Calculated properties

When CuZnCl₃ (C2/m) is calculated with r2SCAN+rVV10, the calculated smallest valence-to-conduction band separation at the same k-point is 1.91 eV.

When C₁₄H₂₄Cu₂O₁₈ (P1̄) is calculated with HSE06 hybrid DFT, the calculated smallest valence-to-conduction band separation at the same k-point is 3.60 eV.

We ran HSE06 hybrid DFT on LiTlTcCl6 (P-31c) and found that its calculated smallest valence-to-conduction band separation at the same k-point is 2.61 eV.

When MgVP₂O₇ (P1̄) is calculated with HSE06 hybrid DFT, the calculated smallest valence-to-conduction band separation at the same k-point is 4.28 eV.

When NdScO3 (Pnma) is calculated with HSE06 hybrid DFT (remark: 4f levels left out), the calculated smallest valence-to-conduction band separation at the same k-point is 6.15 eV. Experiment gives NdScO3 (Pnma) a band gap of 5.52 eV (film, ellipsometry).

We ran HSE06 hybrid DFT on NaErO₂ (C2/c) (remark: 4f levels left out) and found that its calculated smallest valence-to-conduction band separation at the same k-point is 5.87 eV.

We ran HSE06 hybrid DFT on CaGeP2 (C2/c) and found that its calculated smallest valence-to-conduction band separation at the same k-point is 1.54 eV and its calculated band gap with SOC is 1.54 eV.

When SrPu2O8 (C2/m) is calculated with HSE06 hybrid DFT, the calculated smallest valence-to-conduction band separation at the same k-point is 2.73 eV.